Computed values

Ba6SnNb4O18 in R-3m
functional: DD-r2SCANH with spin-orbit coupling
calculated Eg: 5.59 eV

Cu3TaSe3S in R3m
functional: r2SCAN+D4
calculated Eg: 1.80 eV

Ba5In4Te4S7 in Imm2
functional: r²SCAN
calculated Eg: 1.67 eV
experiment: band gap 2.13 eV (optical absorption edge)

paraguanajuatite (Bi2Se3)
functional: r2SCAN+rVV10
calculated Eg: 0.61 eV
experiment: band gap 0.3 eV (298 K)

SbNS2F6 in #12
functional: rev-vdW-DF2
calculated Eg: 2.50 eV

InGa2N3 in Cmc21
functional: HSE
calculated Eg: 2.16 eV

Ga2AlAsSe3 in #8
functional: r²SCAN
calculated Eg: 0.78 eV

Ca3Bi4 in #63
functional: r2SCAN+rVV10
calculated Eg: 0.00 eV

MgGaON in #29
functional: r²SCAN
calculated Eg: 2.64 eV

Ca5Bi3O in #69
functional: HSE
calculated Eg: 0.00 eV

K2BeO2 in #14
functional: HSE
calculated Eg: 4.64 eV

Mg2SiO4 in #227
functional: DD-RSH-CAM
calculated Eg: 9.18 eV
experiment: Mg2SiO4 (Pnma): optical gap 8.4 eV (optical absorption and reflectivity)

HfMo2O8 in #12
functional: HSE
calculated Eg: 4.42 eV

CuZnW2O8 in #1
functional: r2SCAN+U
calculated Eg: 2.09 eV

K2Ba2O3 in #166
functional: DD-r2SCANH with spin-orbit coupling
calculated Eg: 4.78 eV

InSbSe in #62
functional: G0W0 with spin-orbit coupling
calculated Eg: 1.36 eV